Experimentally, HfPd (Cmcm) has a formation enthalpy of -134.8 kJ/mol (high-temperature mixing calorimetry at 1400 K). DFT (r2SCAN) gives HfPd (Cmcm) an energy of formation of -0.68 eV/atom.